[HSE] wurtzite ZnO, pair made of a missing zinc atom and the hydrogen interstitial, charge +1, spin 1, about Cs symmetry, nucleus: Zn with 4 O at 1.94 to 2.01 Å, 2.01 Å from the atom with the most spin, mean of 2 alike, the lower in isotropic coupling's size of 2 such (remark: the isotropic part lacks core polarization): isotropic ⁶⁷Zn hyperfine coupling a = -9.49 MHz, axial ⁶⁷Zn hyperfine coupling b (A∥ = a + 2b) = -0.92 MHz
[optB88-vdW//rev-vdW-DF2] Co/Si-terminated CoSi2(110) with adsorbed CH3CHNHCH3 (remark: the same calculation in rev-vdW-DF2 missed its lab check): formation energy (against CH4(g), NH3(g) and H2(g)) = 1.28 eV
[scalar-relativistic ωB97M-V] neutral Sn atom interacting with a neutral Re atom in vacuum, lowest-energy electronic solution found, head-on encounter, energy as E_CM (remark: not checked against measurements): distance of closest approach (at 300 eV) = 0.991 Å, distance of closest approach (at 1000 eV) = 0.745 Å, distance of closest approach (at 3000 eV) = 0.549 Å
[RPBE//r²SCAN+rVV10] β-ZrF4 (100) surface, ligand transfer F* + Sn(acac)2 → acac* + SnF(acac), which hands acac to a top Zr atom (originally bonded to 6 F), 1.54 nm^2 surface supercell (remark: not checked against measurements): adsorption energy before reaction (negative if bound) = 0.00 eV, reaction energy (from the separated reactants to the separated products) = -0.48 eV, reaction energy (from the separated reactants to the adsorbed products, before desorption) = -0.33 eV, desorption energy of the gaseous product = -0.15 eV, reaction energy (from the separated reactants to the separated products, in the surface's lowest form found) = -0.54 eV
[ωB97M-V//ωB97X-D3(BJ)] gas-phase ligand-exchange reaction GaF3 + AlH3 → GaHF2 + AlH2F (remark: not checked against measurements): transition-state enthalpy at 298 K (relative to the separated reactants, singlet path, step 2 of 2) = -185.2 kJ/mol
[HSE06 on r²SCAN geometries] InGaZnO4 in a low-density amorphous state at 5.53 g/cm³, O atom (bonded to 2 In and 1 Ga at 1.85 to 2.11 Å), pristine, quenched model 7 (remark: such values missed their lab check; a learned potential made the glass): quadrupole coupling C_Q of ¹⁷O = 4.08 MHz
[HSE06+D3(BJ)] near-interface V_S, amorphous SiO2 on 1L MoS2, interface 2, 1.5 Å into the single-layer MoS2, bonded to 3 Mo (remark: one site in one model; the defect moves or rebonds away from this site; a broken-symmetry spin state; this method missed its lab check): isotropic Mo-95 hyperfine coupling of the atom with the most spin (charge state -1) = 39.4 MHz
[r²SCAN+rVV10//rev-vdW-DF2] surface reaction Ir(C2H5)F5(ads) + H(ads) → IrF5(ads) + C2H6(ads) on Ir(111) (remark: this method puts whole depositions too far uphill): reaction energy (each species adsorbed separately) = -0.08 eV
[r²SCAN on r²SCAN+rVV10 geometries] bare Co(0001), S atom (in C4H9S; bonded to C, and to 3 Co of the surface) of reacted BuSH (split into C4H9S (on Co) and H (on Co)), coverage 1.19 per nm² (remark: other products may be lower): Bader charge of S (ground state) = -0.47 e, Bader charge of S (with the core hole, counting its charge) = -0.40 e, adsorbate's gain of Bader electrons with the core hole (which overstates the charge transfer) = 0.78
[HSE06 (relaxed in HSE06)] missing oxygen atom in amorphous In-Ga oxide with an In-to-Ga atomic ratio of 3:1, 180-atom supercell, sample 8, E_F at the CBM, referenced to ½O2 (remark: a learned potential made the glass; not checked against measurements; corrected for the glass's own relaxation): formation energy at the most stable site (charge +2) = 1.10 eV
[r²SCAN+rVV10//rev-vdW-DF2] SiHOC(CH3)(CHC(CH3)(O)) adsorbed on the Mo(321) surface (remark: the same calculation in rev-vdW-DF2 missed its lab check): formation energy (against CH4(g), H2O(g), SiH4(g) and H2(g)) = 0.78 eV
[r²SCAN+rVV10] a 5-atom Ag cluster on bare Ge(100), with buckled dimers (p(2×2)), lowest heaped or upright form (remark: may include a change of the surface itself; an atom lies within the surface): shortest Ag-Ag distance within the cluster = 2.67 Å, shortest distance to a surface Ge atom = 2.58 Å, net Bader charge on the cluster = 0.41 e, net Hirshfeld spin moment on the cluster = 0.0 μB, adhesion energy against the free cluster frozen in this shape (positive if bound) = 6.48 eV
[RPBE//r²SCAN+rVV10] hydrogen-passivated Si(100)-2×1 surface with one hydrogen atom on each dimer atom, etch step (*Si)2(*SiH)Si(NH2) + HF(g) → (*Si)2SiF(NH2) + *SiH2 (HF breaking the Si-Si dimer bond), supercell cross-section 1.18 nm² (remark: not checked against measurements): adsorption energy before reaction (negative if bound) = -0.28 eV, reaction energy (from the separated reactants to the product) = -0.86 eV
[rev-vdW-DF2//r²SCAN+rVV10] atomic O adsorbed on fluorinated monoclinic ZrO2(001), with 7.5 bridging F per nm², coverage of 0.93 × 10¹⁴ cm⁻² (remark: not checked against measurements): adsorption energy (negative if bound) = -2.37 eV, adsorption energy (against half a free O2 molecule) = 0.71 eV
[rev-vdW-DF2] COOH(ad) on a Ru(0001) slab preloaded with 1.9 C5H4Et groups per nm², cell cross-section 1.59 nm^2: net Bader charge on the adsorbate = -0.51 e, work function change on adsorption = 0.03 eV, highest harmonic wavenumber of the adsorbate = 3478 cm-1
[ωB97M-V//ωB97X-D3(BJ)] gaseous La(tBu)Cl2, name: (tert-butyl)dichlorolanthanum: La 6s share of the extra electron's orbital in the relaxed anion = 40 %, La 5d share of the extra electron's orbital in the relaxed anion = 39 %, share of the extra electron's orbital in the relaxed anion that lies outside the free atoms' occupied shells = 18 %, root-mean-square radius of the extra electron's orbital in the relaxed anion = 2.6 Å
[harmonic transition-state theory on r²SCAN+rVV10//rev-vdW-DF2] decomposition of surface-bound CH3N(C)CH2CCH2 to surface-bound CH3N(C)CH2CCH and hydrogen adatom on Ni(111) (remark: the same calculation in rev-vdW-DF2 missed its lab check on barriers): log10 of the forward rate constant in s⁻¹ (200 °C) = 11.3, log10 of the forward rate constant in s⁻¹ (300 °C) = 11.6, log10 of the forward rate constant in s⁻¹ (400 °C) = 11.8, log10 of the backward rate constant in s⁻¹ (300 °C, per site at unit coverages) = 4.4
[HSE06 on r²SCAN+rVV10 geometries] a free-standing (010) film of 2 cation layers cut from polar orthorhombic (Pca21) HfO2, polar axis c, with 2 × (O replaced by 2 F) on each face per 26 Å² cell (remark: not checked against measurements; the film left that phase as it relaxed, and what it became depends on the search): excess energy per surface area (mean of both faces, relative to the crystal and free HF and H2O at 0 K) = -1.460 J/m², energy relative to the bulk monoclinic (P21/c) phase and free HF and H2O at 0 K = -1127.3 meV per cation, energy change from the bare film (per O replaced by 2 F, taking up HF and giving off H2O, negative if favorable) = -2.673 eV, magnitude of the difference between its faces' vacuum levels = 0.00 eV
[r²SCAN] wurtzite Al0.75Sc0.25N with Ca on 8.33% of the cation sites and Hf on 8.33% of the cation sites, stress-free, one quasi-random Al28Sc12Hf4Ca4N48 cell (remark: not checked against measurements): lattice constant a = 3.335 Å, lattice constant c = 5.041 Å
[r²SCAN] RuAl (Pm-3m), zinc-for-aluminum substitution, rich limits from the elemental reference phases or the onset of spontaneous vacancy formation, neglecting secondary compound phases (remark: not checked against measurements): solution energy (Ru-rich, Zn from bulk Zn) = 0.32 eV, solution energy (Al-rich, Zn from bulk Zn) = 1.74 eV
[PBEsol + Landauer transport] junction of 7 hcp Ti(0001) monolayers sandwiched between bcc Mo(110) electrodes, stacking listed from the bottom, 15:14:15 coincidence supercell, up to 0.9% strain, close-packed rows aligned (remark: the same calculation in r2SCAN missed its lab check on sharp joins of pure metals; an idealized interface): specific resistance = 3.51 fΩ m², mean electron reflection probability = 80.8 %, Landauer conductance per area = 0.2300 ×10¹⁵ S/m²
[r²SCAN+rVV10] wurtzite BeO with Mg on 41.7% of the cation sites, stress-free, one quasi-random Be28Mg20O48 cell (remark: not checked against measurements): static permittivity perpendicular to c (at fixed strain) = 8.52, static permittivity along c (at fixed strain) = 9.42, optical permittivity perpendicular to c = 2.91, optical permittivity along c = 2.95
[rev-vdW-DF2] NiAl(210) surface (Pm-3m), outer planes as cut: Ni/Al/Ni/Al at depths of 0.0/0.6/1.3/1.9 Å (remark: not checked against measurements): work function = 4.77 eV [experimental value: NiAl (CsCl structure (B2), Pm-3m): work function = 4.81 eV ((110) face, photoemission low-energy cutoff)]
[HSE] low quartz (SiO2), pair made of a nitrogen-for-oxygen substitution and a nitrogen-for-oxygen substitution, charge +1, spin 1/2, about C1 symmetry, nucleus: N with 1 N at 1.38 Å and 2 Si at 1.85 to 1.86 Å, part of the defect, 1.38 Å from the atom with the most spin: isotropic ¹⁴N hyperfine coupling a = 21.6 MHz, axial ¹⁴N hyperfine coupling b (A∥ = a + 2b) = 24.6 MHz, quadrupole coupling eQVzz/h of ¹⁴N = 3.90 MHz, field-gradient asymmetry η = 0.32, net spin on the atom (in its Voronoi cell) = 0.452 electrons, net s spin on the atom (in its PAW sphere) = 0.013 electrons
[r²SCAN] beta-Si3N4, nitrogen self-interstitial, N site (3 × Si, 1.73–1.74 Å), q = -1: Bader charge of N (one atom 0.0 Å from the defect's centre) = -1.57 e, Bader charge of N (one atom 1.5 Å from the defect's centre) = -1.57 e, Bader charge of Si (one atom 1.7 Å from the defect's centre) = 3.08 e, Bader charge of Si (one atom 1.8 Å from the defect's centre) = 3.12 e, Bader charge of Si (one atom 2.2 Å from the defect's centre) = 3.08 e, Bader charge of N (one atom 2.3 Å from the defect's centre) = -2.30 e
[RPBE//rev-vdW-DF2] COH(ads) → CO(ads) + H(ads) on IrAl(110) with mixed Al/Ir termination (remark: the saddle is mainly another motion than the bond's breaking): activation barrier from the adsorbed reactant = 0.82 eV
[r²SCAN+rVV10 on rescaled PBEsol geometries] NiSi2, densely packed, square-faceted A step on the (111) facet, fluorite structure, unreconstructed, terraces terminated by a complete Si-Ni-Si trilayer, single-layer step, from vicinal (335) with terrace width 12.1 Å, third most stable edge termination in PBEsol at mid-range chemical potentials, lowest-coordinated atom 4-fold Ni, Si deficit of 1 per period relative to bulk plus terraces (remark: this method missed its lab check): step formation energy per period (chemical potentials midway between the pure elements' limits) = 1021 meV, step formation energy per length (chemical potentials midway between the pure elements' limits) = 268.6 meV/Å, step formation energy per period (Ni-rich, at pure Ni's chemical potential) = 750 meV, step formation energy per period (Si-rich, at pure Si's chemical potential) = 1293 meV
[optB86b-vdW on r²SCAN geometries] TiAl3 (I4/mmm), ruthenium-for-aluminum substitution, lowest-energy inequivalent site, rich limits bounded by the elemental phases or spontaneous vacancy formation, competing compounds not considered (remark: not checked against measurements): solution energy (Ti-rich, Ru from bulk Ru) = -0.12 eV, solution energy (Al-rich, Ru from bulk Ru) = 0.42 eV
[ωB97X-D3(BJ)] gaseous LuBr3⁻, doublet, anion of: lutetium tribromide: Hirshfeld charge on the Lu atom = 0.13 e, Hirshfeld charge on each Br atom = -0.38 e, Hirshfeld spin population on the Lu atom = 0.90, Hirshfeld spin population on each Br atom = 0.03
[transition-state theory on ωB97M-V//r²SCAN+rVV10] amorphous TiO2 with 4.1 OH per nm², reaction OH* + aniline → NHPh* + H2O, 1.46 nm² cell, gas at 10 Pa (remark: r2SCAN+rVV10 missed its lab check on sticking probabilities; one patch of a glass that a learned potential made): Arrhenius activation energy of the reaction from the adsorbed state (250 °C) = 1.15 eV, log10 of the rate constant of the reaction from the adsorbed state in s⁻¹ (250 °C) = 1.5, log10 of the reverse rate constant in s⁻¹ (250 °C) = 6.6, log10 of the reaction probability per collision (250 °C) = -4.5
[PBE0-D3(BJ)] gaseous WOF: W-F distance (centre to ligand) = 1.888 Å, W-O distance (centre to ligand) = 1.686 Å, intrinsic atomic orbital charge on the central W = 1.13 e, Bader charge on the central W = 1.64 e
[HSE] zinc-blende Si0.5Ge0.5, boron-for-germanium substitution, ordered alloy, lowest-energy configuration for each charge state (remark: not checked against measurements): isotropic principal value of the elastic dipole (positive if it expands the crystal) (charge -1, Fermi level at the valence band top) = -11.9 eV